Computed values

Compound  Symmetry  Case  Method  Result  measured
monoclinic gallium oxide  -  -  r2SCANh  elastic tensor component C33 369 GPa; elastic tensor component C44 56.7 GPa; elastic tensor component C66 102 GPa  -
chromium(III) sulfate  R-3  -  BLYP  E_form -1.44 eV/atom  formation enthalpy -695.7 kcal/mol, or -1.775 eV/atom (298 K)
orthorhombic germanium disulfide  -  -  r2SCAN+rVV10  atomisation energy per atom 3.80 eV/atom  GeS2 (phase not stated): cohesive energy 3.63 eV per atom (heats of formation)
bismuthinite (Bi2S3)  Pnma  on the r2SCAN+rVV10 structure  RPA  E_form -0.43 eV/atom  formation enthalpy -143.1 kJ/mol (orthorhombic, 298 K)
α-molybdenum trioxide  Pnma  -  HSEsol  highest zone-center phonon frequency with LO-TO splitting 1112 cm^-1  -
B20 iron germanide  -  -  BLYP  net magnetic moment μ 0.55 Bohr magnetons per atom  saturation moment per atom 0.5 μB (cubic B20)
iron oxychloride  Pmmn  -  GGA-PBE  unit cell dimension a 3.378 angstrom; b lattice parameter 3.694 angstrom; lattice parameter c 8.907 angstrom  a = 3.79 Å (on the paper's own axes)
shandite Co₃Sn₂S₂  -  -  vdW-DF2  compressional wave velocity v_p 4.24 km s⁻¹; transverse sound velocity 2.32 km s⁻¹; θ_D 293 K  -
Hf3Si2  P4/mbm  -  vdW-DF3-opt2  unit cell dimension a 7.005 angstrom; lattice parameter c 3.627 angstrom  a = 6.988, c = 3.675 Å (X-ray diffraction)
zinc-blende ZnS  F-43m  -  r2SCAN+rVV10  theoretical minimum direct band gap 2.70 eV  band gap 3.54 eV (zincblende, 300 K, direct)
pyrochlore yttrium dititanate  -  -  r²SCAN  bulk modulus B 203 GPa  bulk modulus 204 GPa (high-pressure X-ray diffraction)
Pb₂Nb₂O₃(SeO₃)₄  C2/c  -  HSEsol  unit cell dimension a 26.463 angstrom; b lattice parameter 7.001 angstrom; lattice parameter c 7.620 angstrom; β 94.34 deg  -
FeI2  P-3m1  -  optB88-vdW  spin magnetic moment of Fe 3.41 μB  ordered moment 3.7 μB (CdI2 type, for Fe)
Tl₂CeP₂S₇  P2₁/c  -  optB86b-vdW  unit cell dimension a 9.213 angstrom; b lattice parameter 6.715 angstrom; lattice parameter c 20.412 angstrom; β 107.90 deg  -
CaC2-type lutetium dicarbide  I4/mmm  -  r²SCAN  atomisation energy per atom 6.83 eV/atom  -
calcium oxide  -  -  revPBE+D3  theoretical bandgap 3.73 eV  band gap 7.0 eV